Computed values

With PBE+U, we obtain for cadmium nickel oxide (Cd$_4$Ni$_2$O$_7$) (space group Cmce) a net spin moment of 0.15 μB per atom.
Calculations on SnGeO$_2$ (space group Cmc2$_1$) with LDA yield a reciprocal of the direction-averaged inverse hole effective mass of 1.003 m_e.
Calculations on GdPtGe (space group Pnma) with PBE+U yield a largest atomic spin magnetic moment of 6.910 Bohr magnetons.
Calculations on copper cadmium gallium sulfide (CuCd$_2$GaS$_4$) (space group I-42m) with PBE yield a second-order elastic constant C$_{13}$ of 53.18 GPa, a second-order elastic constant C$_{33}$ of 86.47 GPa, a second-order elastic constant C$_{44}$ of 32.24 GPa, a Voigt-Reuss-Hill Poisson ratio ν$_{VRH}$ of 0.330, a longitudinal acoustic velocity (polycrystalline average) of 4.564 km s⁻¹ and a transverse acoustic velocity v$_T$ in polycrystalline form of 2.299 km s⁻¹.
With MACE-MPA-0 (machine-learned potential), we obtain for lead tantalum oxide (PbTaO$_3$) (space group Pm-3m) a volume of 13.7 Å³/atom.
Experiment gives unstrained SrZn2Ge2 (I4/mmm) a band gap of 0 eV (metallic, no gap). With PBE, we obtain for strontium zinc germanide (SrZn$_2$Ge$_2$) (space group I4/mmm) ((001)-plane biaxial strain: -2%) a computed bandgap energy of 0.00 eV.
With HSE06, we obtain for a two-dimensional crystal of GeS$_2$ a computed minimum direct energy gap of 2.777 eV.
With PET-MAD-S 1.6 (machine-learned potential), we obtain for ScGaAl2Sb4 (space group Cm) a volume of 31.1 Å³/atom.
Calculations on CdZn5O6 (space group P3m1) (on the lattice of MgZn5O6) with PBEsol yield a mean distance to the closest neighbouring atom of 1.950 angstrom and a mean distance d$_{avg}$ of the 4 nearest atoms from the Cd site of 2.118 angstrom.
As measured, GaP (F-43m) has a hole mass of 0.67 m_e (sphalerite). With PBEsol, we obtain for zincblende GaP a reciprocal of the direction-averaged inverse hole effective mass of 0.207 m_e.
Calculations on a two-dimensional crystal of molybdenum selenide (MoSe$_2$) (biaxial in-plane strain ε = -0.5%) with Stillinger-Weber (force field) yield an E(ε) − E(0) of 0.677 meV/atom and an average in-plane stress σ$_{2D}$ (+ tensile, − compressive) of -0.692 N/m.
Calculations on tin lead silicide (Sn$_2$PbSi$_5$) (space group Cmm2) with TPSS (remark: doubtful: it includes the strain energy of another functional's geometry) yield a formation energy from the elements of 0.27 eV per atom.
Calculations on Sn$_3$GeO$_8$ (space group C2/m) with PBE0@PBE yield a computed bandgap energy of 3.42 eV.
With MACE-MPA-0 (machine-learned potential), we obtain for CoAgCu2 (space group C2/m) (+2% biaxial strain in the (001) plane) an E(ε) − E(0) of 5.231 meV/atom and an average of the two in-plane principal stresses (tension taken as positive) of 2.986 GPa.
Calculations on SnGeSi$_{10}$ (space group Cm) (ε$_{biax}$ = -3% in the (100) plane, all other strains zero) with GLLB-SC (remark: doubtful) yield a conduction-band effective mass of 0.31 m_e.
Calculations on rubidium indium sulfide (RbInS$_2$) (space group I4/mcm) with PBEsol yield a lowest zone-center optical phonon frequency (negative if imaginary) of 62.91 cm⁻¹, an average ε$_∞$ of 4.936, an isotropically averaged refractive index n(λ → ∞) of 2.222 and an optical anisotropy Δn (n$_e$ − n$_o$) of 0.307.
Calculations on tantalum niobium vanadium nitride (Ta$_2$Nb$_5$VN$_8$) (space group P3m1) (under 3 GPa) with r2SCAN yield an average DOS within approximately ±0.4 eV of the Fermi level of 0.344 states/eV per atom.
In experiments on NbSn0.3333 (alloy, Pm-3n), the formation enthalpy is -21.59 kJ/mol, or -0.1678 eV/atom (298 K, Knudsen effusion mass spectrometry at high temperature). With PBE, we obtain for Nb3Sn (space group P63/mmc) (remark: doubtful: it includes the strain energy of another functional's geometry) a formation energy from the elements of -0.01 eV per atom.
With MACE-MPA-0 (machine-learned potential), we obtain for silver manganese phosphide (AgMnP) (space group P-62m) a volume of 16.4 Å³/atom.
As measured, NbN (Fm-3m) has a volume of 10.50 Å³/atom (diffraction). With SevenNet-0 (machine-learned potential), we obtain for niobium nitride (NbN) (space group P6$_3$mc) a volume of 13.4 Å³/atom.
With PBE, we obtain for niobium molybdenum nitride (NbMoN$_2$) (space group P-6m2) (remark: without LO-TO splitting) a top zone-centre optical mode of 564 cm⁻¹.
With PBE, we obtain for PtPdGeSi (space group Pm) (ε$_{biax}$ = -4.5% in the (100) plane, all other strains zero) a N(E$_F$) of 0.239 states/eV per atom, an E(ε) − E(0) of 75.14 meV/atom and an average of the two in-plane principal stresses (tension taken as positive) of -19.05 GPa.
With PBEsol, we obtain for Al2O2Se (space group I4/mmm) (remark: without LO-TO splitting) a top zone-centre optical mode of 720 cm⁻¹.
Calculations on gadolinium scandium telluride (GdScTe$_2$) (space group R-3m) (uniaxial strain ε = +1.6% along [1-100]) with PBEsol yield a net spin moment of 1.68 μB per atom.